First-principles data

Within r²SCAN, orthorhombic TaSn [Cmmm, no. 65] is found to have a lattice constant a of 5.770 Å, a lattice constant b of 9.987 Å, a lattice constant c of 4.797 Å, a density of 10.80 g/cm³, a mean distance to the nearest neighbour of 2.896 Å and a mean distance from Ta to its 10 nearest neighbours of 2.898 Å.
cubic SrF2 [Fm-3m] was studied in r²SCAN, where its lattice constant a equals 5.797 Å, its density equals 4.284 g/cm³, its mean distance to the nearest neighbour equals 2.510 Å and its mean distance from Sr to its 8 nearest neighbours equals 2.510 Å. Experiment gives it a = 5.8 Å and a density of 4.24 g/cm³ (theoretical full density).
TaNi6Cd [P4/mmm] was studied in r²SCAN, where its lattice constant a equals 3.662 Å, its lattice constant c equals 7.280 Å, its density equals 10.98 g/cm³ and its mean distance to the nearest neighbour equals 2.549 Å.
Within r²SCAN, tetragonal Ti3Mo2 [I4/mmm, no. 139] is found to have a lattice constant a of 3.230 Å, a lattice constant c of 15.53 Å, a density of 6.878 g/cm³ and a mean distance to the nearest neighbour of 2.678 Å.
Within r²SCAN, hexagonal Ti3Co2Ga3 [P-62m, no. 189] is found to have a lattice constant a of 6.639 Å, a lattice constant c of 2.967 Å, a density of 6.902 g/cm³ and a mean distance to the nearest neighbour of 2.527 Å.
YAl [Pm-3m] was studied in r²SCAN, where its lattice constant a equals 3.602 Å, its density equals 4.118 g/cm³ and its mean distance to the nearest neighbour equals 3.119 Å. In the lab, YAl (Pm-3m) shows a = 3.754 Å (CsCl type, 298 K). In the lab, YAl (Cmcm) shows a density of 3.921 g/cm³ (X-ray density).
tetragonal CsCdAs [P4/nmm, no. 129] was studied in r²SCAN, where its lattice constant a equals 4.677 Å, its lattice constant c equals 8.772 Å, its density equals 5.542 g/cm³ and its mean distance to the nearest neighbour equals 3.088 Å.
Within r²SCAN, orthorhombic ZrTiTa2Mo6 [Amm2, no. 38] (-1.5% biaxial strain in the (001) plane) is found to have a lattice constant a of 3.153 Å, a lattice constant b of 4.567 Å, a lattice constant c of 22.77 Å, a density of 10.90 g/cm³, a mean distance to the nearest neighbour of 2.725 Å and a shortest distance from Mo to its first shell of neighbours of 2.662 Å.
Within r²SCAN, hexagonal RuB [P-6m2, no. 187] is found to have a lattice constant a of 2.857 Å, a lattice constant c of 2.845 Å, a density of 9.242 g/cm³, a mean distance to the nearest neighbour of 2.178 Å, a shortest distance from Ru to its first shell of neighbours of 2.178 Å and a longest distance from Ru to its first shell of neighbours of 2.178 Å. As measured, it has a = 2.851, c = 2.855 Å (experimental value quoted from the source's ref. 10).
3R-WSe2 [R3m, no. 160] (+1% biaxial strain in the (0001) plane) was studied in rev-vdW-DF2, where its lattice constant a equals 3.334 Å, its lattice constant c equals 19.51 Å, its density equals 9.062 g/cm³, its mean distance to the nearest neighbour equals 2.545 Å, its shortest distance from Se to its first shell of neighbours equals 2.544 Å and its longest distance from Se to its first shell of neighbours equals 2.545 Å. In experiments on unstrained WSe2 (hexagonal, P63/mmc), the density is 9 g/cm³.
Within r²SCAN, monoclinic BaSr3Cu4Sb4 [C2/m, no. 12] is found to have a lattice constant a of 19.78 Å, a lattice constant b of 4.532 Å, a lattice constant c of 7.848 Å, a density of 5.871 g/cm³, a mean distance to the nearest neighbour of 2.886 Å and a β of the conventional cell of 113.4 °.
monoclinic W2MoS3Se3 [Cm, no. 8] was studied in r2SCAN+D3(BJ), where its lattice constant a equals 16.79 Å, its lattice constant b equals 3.238 Å, its lattice constant c equals 6.658 Å, its density equals 7.641 g/cm³, its mean distance to the nearest neighbour equals 2.440 Å and its β of the conventional cell equals 106.9 °.